{"compound": "RbAuO", "space_group": "Cmcm", "method": "PBE", "computed band-gap energy [eV]": 1.63}
{"compound": "Fr4SnPo2Se", "space_group": "Cm", "method": "r²SCAN+rVV10", "computed band-gap energy [eV]": 1.82}
{"compound": "Ba3BeS4", "space_group": "I-43m", "method": "HSE06", "computed band-gap energy [eV]": 3.22}
{"compound": "Tl2HgTiSe4", "space_group": "Fddd", "method": "HSE06", "computed band-gap energy [eV]": 2.22}
{"compound": "SrMnCuGe2", "space_group": "I-4m2", "method": "r2SCAN", "computed band-gap energy [eV]": 0.00}
{"compound": "GeS2Br6F6", "space_group": "P-1", "method": "r²SCAN+D4", "computed band-gap energy [eV]": 2.39}
{"compound": "NiMnF4", "space_group": "P-421m", "method": "HSE06", "computed band-gap energy [eV]": 4.92}
{"compound": "Rb2KBF6", "space_group": "Fm-3m", "method": "HSE06", "computed band-gap energy [eV]": 8.86}
{"compound": "BaPr2Sc2O7", "space_group": "P42/mnm", "method": "GW (G0W0 from r²SCAN)", "remark": "4f levels left out", "computed band-gap energy [eV]": 5.94}
{"compound": "TeBr2", "space_group": "P21/c", "method": "HSE06", "computed band-gap energy [eV]": 1.47}
{"compound": "delafossite AgScO2", "method": "HSE06", "computed band-gap energy [eV]": 3.53, "expt.": "optical gap 3.8 eV (powder, diffuse reflectance)"}
{"compound": "rutile TiO2", "method": "r²SCANh", "computed band-gap energy [eV]": 3.10, "expt.": "band gap 3.05 eV (rutile)"}